Simulation summary

Within r2SCAN+rVV10, NbSnS2Se2 (P3m1) is found to have a density of states within about 0.4 eV of the Fermi level of 0.317 states/eV per atom.
Within PBE+D3(BJ), a sheet of HfSSe (P21/m) (1 layer) is found to have a formation energy of -1.4 eV/atom.
Experiment gives GeS (Pnma) a smallest direct gap of 1.6 eV (single crystal, room-temperature absorption). α-GeS was studied in PBE0@PBE, where its calculated smallest direct gap equals 2.518 eV.
A (100)-oriented surface of Si3C2Ge (Imm2, #44) (8.1 Å film) was studied in DFT-LDA (remark: doubtful: it includes the strain energy of another functional's geometry), where its surface energy equals 1.8 J/m2.
Experimentally, CsBr (Pm-3m) has a = 4.29 Å (CsCl type). Within DFT (PBEsol), CsCl-type CsBr (Pm-3m, #221) is found to have a lattice constant a of 4.246 Å.
A Nb-for-W substitution (next to 2 Mo and 6 W) in W3Mo2 (Fmmm, #69) (16.7% Nb) was studied in r2SCAN+SOC, where its density of states within about 0.4 eV of the Fermi level equals 0.470 states/eV per atom.
Within DFT-LDA, Ga4Al3InO12 (R3, #146) is found to have an electron effective mass of 0.27 m_e.
A (100)-oriented surface of ZrPtSi2 (Pmn2_1, #31) (8.1 Å film) was studied in DFT-LDA, where its mean distance to the nearest neighbour equals 2.518 Å, its distance between the film's outermost nuclei equals 6.251 Å and its shortest distance between two atoms equals 2.442 Å.
Within PW91, a (100)-oriented surface of GaPO4 (I-4, #82) (7.4 Å film) is found to have an electron affinity of 5.4 eV.
Mg5S3Se2 (Cm, #8) was studied in DFT (PBEsol), where its lattice constant a equals 13.53 Å, its lattice constant b equals 4.077 Å, its lattice constant c equals 9.982 Å, its density equals 2.607 g/cm³, its mean distance to the nearest neighbour equals 2.471 Å and its β of the conventional cell equals 119.7 °.
Within DFT (PBEsol), In substituting for Si in CoNiSi4 (P4/mmm) (under -1% of biaxial strain in the (001) plane, 1 in 16) is found to have a lattice constant a of 3.733 Å, a lattice constant c of 5.535 Å, a mean distance from the doped site to its 4 nearest neighbours of 2.433 Å and a change in volume per atom of 2.527 %.
In experiments on Ti2O3 (R-3c), the work function is 3.9 eV (single crystal, (10-12) face, UHV cleaved). Within DFT (PBE), a (001)-oriented surface of Th2S3-type Ti2O3 (Pnma, #62) (12.3 Å film) is found to have a work function of 3.4 eV.
rock-salt ScS was studied in optB88-vdW, where its density of states within about 0.4 eV of the Fermi level equals 0.541 states/eV per atom.
A sheet of Sn6MgZnO8 was studied in DFT (PBEsol) (remark: doubtful), where its ionization potential equals 4.9 eV.
A (11-20)-oriented surface of EuGe2-type CaSi2 (3.9 Å film) was studied in DFT (PBEsol), where its mean distance to the nearest neighbour equals 2.582 Å, its distance between the film's outermost nuclei equals 2.025 Å and its shortest distance between two atoms equals 2.321 Å.
Within HSE06@PBE, KLiTaNbO6 (R3) is found to have a calculated band gap of 4.4 eV.
NaSbTeSe (P2/m, #10) was studied in DFT (PBEsol), where its density equals 5.152 g/cm³, its mean distance to the nearest neighbour equals 2.975 Å, its lattice constant a equals 7.304 Å, its lattice constant b equals 4.231 Å, its lattice constant c equals 7.723 Å and its β of the conventional cell equals 108.4 °.
A (100)-oriented surface of B27 TiSi (6.5 Å film) was studied in rVV10 (remark: doubtful: it includes the strain energy of another functional's geometry), where its surface energy equals 2.5 J/m2.
A (001)-oriented surface of Ti2MoSi6 (C222, #21) (13.0 Å film) was studied in DFT (PBE), where its work function equals 3.7 eV.
Within DFT (PBEsol), a Br-for-Te substitution in Sc6NiTe2 (P31m, #157) (1 in 6) is found to have a density of states within about 0.4 eV of the Fermi level of 1.066 states/eV per atom.
A (001)-oriented film of WSi2 (about 12 Å thick, with Ge for the outermost Si) was studied in DFT (PBE), where its density of states within about 0.2 eV of the Fermi level equals 0.607 states/eV per atom.
GeSi5N8 (Pm) was studied in DFT (PBEsol), where its volume equals 11 Å³/atom.
Within PBE+D3(BJ), InGa3Sb2As2 (Amm2, #38) is found to have a calculated band gap of 0.0 eV.
Within WC, a (10-10)-oriented surface of α-LiIO3 (18.7 Å film) is found to have an ionization potential of 6.4 eV.
Cu3Pt (Pm-3m) was studied in revPBE, where its volume equals 13 Å³/atom.
As measured, BaZrO3 (Pm-3m) has a shear modulus of 103 GPa (cubic perovskite), a Young's modulus of 243 GPa and a Poisson's ratio of 0.237 (polycrystal, 96% dense, 298 K). Within optB88-vdW, cubic BaZrO3 (Pm-3m, #221) is found to have a shear modulus (Hill average) of 97.42 GPa, a Young's modulus (Hill average) of 242.2 GPa, an elastic constant C11 of 307.4 GPa, an elastic constant C12 of 81.85 GPa, an elastic constant C44 of 88.34 GPa and a Poisson's ratio (Hill average) of 0.243.
Measurements on bulk SiO2 (P42/mnm) find an optical gap of 8.75 eV (single crystal, 290 K, optical absorption threshold). A (100)-oriented surface of stishovite (SiO2) (P4_2/mnm, #136) (4.2 Å film) was studied in HSE06@PBE, where its calculated band gap equals 6.5 eV.
Within HSEsol, Cu2FeSnS4 (Fmm2) is found to have a largest spin moment on one atom of 3.270 μB.
Measurements on Si0.5Ge0.5 (alloy, amorphous) find an optical gap of 1.43 eV (film, hydrogenated a-Si,Ge:H, about 50 at.% Ge, magnetron sputtered, Tauc plot). A Ga-for-Si substitution in zinc-blende SiGe (6.25% Ga) was studied in AM05, where its calculated widest gap near the Fermi level equals 0.469 eV and its calculated gap between filled and empty levels equals 0.000 eV.
Li2AuF5 (Cmcm) was studied in DFT (PBE), where its formation energy equals -2.0 eV/atom.
A neutral S-on-W antisite in a sheet of WS2 (36-atom cell) was studied in optB88-vdW, where its ionization potential equals 5.4 eV.
Within PET-OMat-S (machine-learned potential), a (110)-oriented surface of AlGaAs2 (P4/mmm, #123) (8.0 Å film) is found to have a surface energy of 0.4 J/m2.